Simulation summary

Q: What does DFT (PBEsol) give for the (100) face of strontium lead copper oxide (SrPbCuO3) [Imm2] (thickness t = 5.3 Å)?
A: The WF is 3.0 eV.

Q: What does DFT (PBE) give for the (110) face of Zr-Pt-Sn compound ZrPtSn [F-43m] (thickness t = 9.1 Å)?
A: The WF is 4.0 eV.

Task: estimate the PBEsol+D3 result for a sheet of CuSnO2 [P4mm] (1 layer) (remark: doubtful).
Answer: WF 5.0 eV

Task: estimate the DFT (PBEsol) result for a (100) thin film of nickel monosilicide (t ≈ 8 Å, outermost Si atoms replaced with Ge).
Answer: WF 4.8 eV

Q: What does DFT (PBE) give for a (001) thin film of Au-Cu compound AuCu5 (around 13 Å thick, {111} surface in the parent cubic setting, substitutional Zn on the outermost Cu sites)?
A: The WF is 4.3 eV.

Task: estimate the DFT (PBE) result for the NbMoCN (11-20) surface [P3m1] (thickness t = 8.8 Å).
Answer: WF 3.8 eV

Q: What does DFT (PBEsol) give for the (001) surface of CaBi2 [Cmcm] (6.8 Å film)?
A: The WF is 3.9 eV.

Q: What does DFT (PBEsol) give for the (100) face of platinum nickel silicide (PtNiSi2) [Pmn21] (thickness t = 3.5 Å)?
A: The WF is 4.6 eV.

Q: What does r2SCAN meta-GGA give for a sheet of WVSe2S2 (remark: doubtful)?
A: The WF is 5.7 eV.

Task: estimate the DFT (PBE) result for the (110) face of Hf-Pd compound Hf2Pd [I4/mmm] (thickness t = 4.6 Å).
Answer: WF 4.0 eV

Task: estimate the revPBE result for the (010) surface of WP2 [Cmc21] (16.7 Å film).
Answer: WF 4.7 eV

Q: What does DFT (PBE) give for the B2 nickel monoaluminide (110) surface (thickness t = 8.1 Å)?
A: The WF is 4.6 eV.
When it is measured, the work function is 4.8 eV (single crystal, (110) face).

Q: What does r2SCAN+SOC give for the (110) surface of tetragonal WSi2 [I4/mmm] (11.3 Å film)?
A: The WF is 4.3 eV.
Experimentally, WSi2 (I4/mmm) has a work function of 4.7 eV (300 K).

Q: What does DFT (PBEsol) give for the (0001) face of Pb-Sn compound Pb3Sn [P63/mmc] (thickness t = 11.3 Å)?
A: The WF is 4.0 eV.

Task: estimate the DFT-LDA result for the (100) face of hafnium vanadium silicide (HfVSi) [P4/nmm] (thickness t = 5.4 Å).
Answer: WF 4.4 eV

Q: What does DFT (PBE) give for the (110) face of Ru-Ir compound RuIr [P4/mmm] (thickness t = 5.7 Å)?
A: The WF is 4.8 eV.